First-principles data

Within r²SCAN, intermetallic FeZn2 in I4/mmm is found to have a cell volume per atom of 13.1 A^3/atom.
Within GGA-PBEsol, Hf2CuGe4 in Cmcm is found to have a cell volume per atom of 16.5 A^3/atom. Experimentally, it has a volume of 16.57 Å³/atom (diffraction).